{"compound": "double perovskite WCaSr2O6", "space_group": "P21/c", "method": "PBE+D3", "volume [Å³ per atom]": 13.9, "lab value": "volume = 13.84 Å³/atom (293 K, diffraction)"}
{"compound": "Zn2Mo3O8", "space_group": "P63mc", "method": "DFT-r2SCAN", "volume [Å³ per atom]": 11.0, "lab value": "volume = 11.03 Å³/atom (293 K, diffraction)"}
{"compound": "Nb2K4S11", "space_group": "Pca21", "method": "B3LYP", "volume [Å³ per atom]": 28.9, "lab value": "volume = 25.87 Å³/atom (293 K, diffraction)"}
{"compound": "CrNaSi2O6", "space_group": "C2/c", "method": "PBE+U", "volume [Å³ per atom]": 10.9, "lab value": "volume = 10.46 Å³/atom (diffraction)"}